Computed values

trigonal InCdCrBr$_6$ (No. 149) by SevenNet-l3i5 (machine-learned potential) (remark: without LO-TO splitting) -> ω$_{max}$(Γ) 249 cm-1
monoclinic Pd$_4$PtNi$_5$ (No. 12) by DFT-PBEsol -> ρ 11.99 g/cm³, average nearest-neighbour interatomic distance 2.536 Å, lattice constant a 13.30 Å, b-axis lattice constant 3.750 Å, lattice constant c 5.190 Å, conventional unit cell angle β 101.9 degrees
tetragonal Ti$_3$Ru$_5$Al$_2$ (No. 123), lattice parameters set to Ti$_3$Co$_5$Al$_2$ values by DFT-r2SCAN -> average nearest-neighbour interatomic distance 2.527 Å, mean radius of the first coordination shell around the ruthenium site 2.627 Å
trigonal InAlP$_2$ (No. 156), lattice parameters set to InAlAs$_2$ values by DFT-r2SCAN -> electron effective mass 0.12 m0
trigonal ScInSi$_2$ (No. 164) by DFT-r2SCAN -> volume 20 Å³/atom
tetragonal Hg$_2$Zn$_5$S$_7$ (No. 119), -3% biaxial strain in (001), no Poisson relaxation by DFT-HSE06 -> calculated bandgap 1.8 eV
tetragonal TiRuCu (No. 107) by r2SCAN+SOC -> near-Fermi-level density of states (DOS, window half-width ≈ 0.2 eV) 0.852 states/eV per atom
TiNbMoCu (Pmmm), +0.5% biaxial strain in the (001) plane by vdW-DF2 -> volume 17 Å³/atom
TaTi5 (P6/mmm) by DFT-HSE06 -> near-Fermi-level density of states (DOS, window half-width ≈ 0.2 eV) 0.639 states/eV per atom
LuCuO2 (P63/mmc) by DFT-r2SCAN -> electron effective mass 0.67 m0
hexagonal VGa$_2$ (No. 180) by DFT-PBEsol (remark: without LO-TO splitting) -> ω$_{max}$(Γ) 296 cm-1
Nb7Cr (I4/mmm) by r2SCAN+rVV10 -> volume 17 Å³/atom
W3Au (Pm-3n), -1.6% uniaxial strain along [111] by HISS (remark: doubtful) -> near-Fermi-level density of states (DOS, window half-width ≈ 0.2 eV) 0.540 states/eV per atom, strain-induced change in total energy -1.248 meV per atom
rhombohedral YCr$_2$AlO$_6$ (No. 146) by MACE-MPA-0+D3(BJ) (machine-learned potential) -> incompressibility 198 GPa
orthorhombic CaH$_2$F$_4$ (No. 70) by DFT-HSE06 -> Debye temperature from elastic wave velocities 458.4 K
monoclinic Bi$_2$RuCoO$_6$ (No. 12) by MACE-MPA-0 (machine-learned potential) -> lowest Γ-point phonon frequency excluding acoustic modes (imaginary reported as negative) -143.4 cm-1
trigonal Co$_2$Mg$_3$ (No. 164), lattice parameters set to Co$_2$In$_3$ values by PET-OMat-S (machine-learned potential) -> c$_{11}$ -104.9 GPa, c$_{12}$ 238.7 GPa, c$_{13}$ 24.02 GPa, c$_{33}$ 83.92 GPa, c$_{44}$ -12.55 GPa
triclinic CH$_3$N$_3$O$_2$Se (No. 2) by r2SCAN+D3(BJ) (remark: without LO-TO splitting) -> ω$_{max}$(Γ) 3183 cm-1
tetragonal MgZrF$_6$ (No. 123), +2.4% biaxial strain in (001), no Poisson relaxation by DFT-r2SCAN -> calculated bandgap 0.3 eV
rhombohedral CuO (No. 160), +0.8% (0001) biaxial strain by DFT-r2SCAN -> lattice constant a 3.143 Å, lattice constant c 23.61 Å, ρ 5.883 g/cm³, average nearest-neighbour interatomic distance 1.924 Å, minimum distance from O to its nearest neighbors 1.923 Å, largest O–ligand distance in the first coordination shell 1.948 Å; vs observed: unstrained CuO (C2/c): density = 6.4 g/cm³ (293 to 298 K)
hexagonal YPd$_2$Zn$_3$ (No. 191), lattice parameters set to YPd$_2$Al$_3$ values by WC -> near-Fermi-level density of states (DOS, window half-width ≈ 0.2 eV) 0.587 states/eV per atom
trigonal Hg$_4$SSe$_3$ (No. 156) by HSE03 -> calculated bandgap 0.0 eV
Cd3Hg2ZnTe6 (Cm), +3% biaxial strain in the (001) plane by PBEsol0 -> calculated bandgap 1.1 eV
rhombohedral Ga$_2$S$_3$ (No. 166), under 1.5 GPa by PET-OMAD-S+D3(BJ) (machine-learned potential) -> volume 17 Å³/atom; vs observed: Ga2S3 (Cc) at ambient pressure: volume = 21.34 Å³/atom (294 K, diffraction)